Simulation summary

With r²SCAN+rVV10, we obtain for WSb2F (P1) an average volume per atom of 22.5 Å3/atom.
Calculations on Ta3N2 (P-31m) with r²SCAN yield an average volume per atom of 12.2 Å3/atom.
Calculations on SrAu3Al4 (P4/mmm) with r²SCAN yield an average volume per atom of 20.1 Å3/atom.
With r²SCAN, we obtain for Cd2CoO4 (Fddd) an average volume per atom of 13.3 Å3/atom.
Calculations on LaSmSiO5 (I4/mmm) with r²SCAN yield an average volume per atom of 12.7 Å3/atom.
With r²SCAN, we obtain for Tm2S3 (C2/m) an average volume per atom of 29.9 Å3/atom. Measurements on Tm2S3 (R-3c) find a volume of 24.11 Å³/atom (diffraction).
With r²SCAN, we obtain for Zr2TiN4 (Fd-3m) an average volume per atom of 12.8 Å3/atom.
Calculations on YMo3O6 (C2/m) with r²SCAN yield an average volume per atom of 11.9 Å3/atom.
Calculations on CaSiAs2S6 (P1) with r²SCAN yield an average volume per atom of 27.6 Å3/atom.
Calculations on VMnCoGa (F-43m) with r²SCAN yield an average volume per atom of 12.3 Å3/atom.
Calculations on LiZrCo4 (F-43m) with r²SCAN yield an average volume per atom of 13.0 Å3/atom.
Calculations on NdYSc2O6 (Pmn21) with r²SCAN yield an average volume per atom of 12.6 Å3/atom.